First-principles data

Formula  Space group  System  Theory  Remark  V/N [Å^3/atom]  observed
Co3Ni2Cu2  R3m, no. 160  at 6 GPa  PBEsol  -  10.3  -
fcc elemental iron  Fm-3m, no. 225  -1% strain applied along the [110] axis  MACE-MPA-0 (machine-learned potential)  -  10.2  unstrained Fe (Fm-3m): volume = 11.89 Å³/atom (diffraction)
C3F5AuClN  P21/m, no. 11  -  HSE06+D3  -  16.7  -
Ge4RuP4  P1, no. 1  -0.75% strain applied along the [100] axis  HSE06  -  17.9  -
Co8Al  I4/mmm, no. 139  FM state  r2SCAN  -  11.2  -
Ti2Pt3S4Se6  P3m1  at 4 GPa  r2SCAN+D3(BJ)  -  19.0  -
AgNiI4  C2, no. 5  -  PET-OMat-S+D3(BJ) (machine-learned potential)  doubtful  33.4  -
BaEuCu2Se2F2  P4mm  -1% biaxial strain in the (001) plane  PET-OMat-S (machine-learned potential)  -  19.3  -
Zr2PdSi2  Immm  +1% uniaxial strain along [010]  r2SCAN  -  17.1  -
C8H6N2S6  P21/c, no. 14  at 1 GPa  r2SCAN+D3(BJ)  -  12.5  C8H6N2S6 (P21/c) at ambient pressure: volume = 13.60 Å³/atom (150 K, diffraction)
KAg2PCl6  R3, no. 146  -  SevenNet-0+D3(BJ) (machine-learned potential)  doubtful: it relaxed to a cell whose proportions differ from the given one's by over 8%  31.3  -
Bi2AsS  R-3m, no. 166  -  PBEsol  -  25.4  -
W3Co2Al3  P-62m  -2.4% biaxial strain in the (11-20) plane  HISS  -  13.8  -
AgCu2Al  Pm, no. 6  +2.4% strain applied along the [010] axis  EAM (force field)  -  14.7  -
Mg3La4Sn  R-3m, no. 166  -  MACE-MPA-0 (machine-learned potential)  -  30.8  -
SiTe2 (silicon ditelluride)  I4/mcm, no. 140  at 4.5 GPa  BEEF-vdW  -  24.7  -
Ba2GaNbO6  Fm-3m  -  r2SCAN  -  13.1  -
CuHg2GaSe3S  Cm  -  PBEsol  -  24.1  -
Hf4TeSe3  C2  -1.6% biaxial strain in the (010) plane  r2SCAN  -  20.0  -
Mn3Pt  P-4m2  +1.5% biaxial strain in the (100) plane  PBEsol  -  12.8  unstrained Mn3Pt (Pm-3m): volume = 14.08 Å³/atom (diffraction)
Mg2CdZn2Se5  I-4m2, no. 119  +1.2% strain applied along the [100] axis  r2SCAN  -  25.4  -
Ba3ZnS4  R-3c, no. 167  -  r2SCAN  -  29.3  -
Ni5In  Cmmm, no. 65  AFM stacking of FM (100) layers  r2SCAN  -  11.9  -
Hf2PdNiSi4  Pm, no. 6  -  PBEsol  -  15.2  -
CaNi2GeSi  P4/nmm, no. 129  -  rVV10  -  16.2  -
MgTiCu4  F-43m, no. 216  -  PET-OMAD-S (machine-learned potential)  -  13.3  -
MgPb3Hg2Te6  C2  -  HSE06  -  41.1  -
Eu2BiSb2  Immm, no. 71  +1% strain applied along the [010] axis  PBEsol  -  29.8  -
La2Ir3PdSi4  P-4m2, no. 115  -  HSEsol  -  17.3  -
InGaMgO4  R3m, no. 160  under biaxial strain of -1.6% in the (0001) plane  optB88-vdW  -  12.0  -
Rb3SbF6  R3, no. 146  under biaxial strain of -2% in the (0001) plane  HSE06  -  21.1  -
LaSiO  R-3m  -  optB88-vdW  -  20.5  -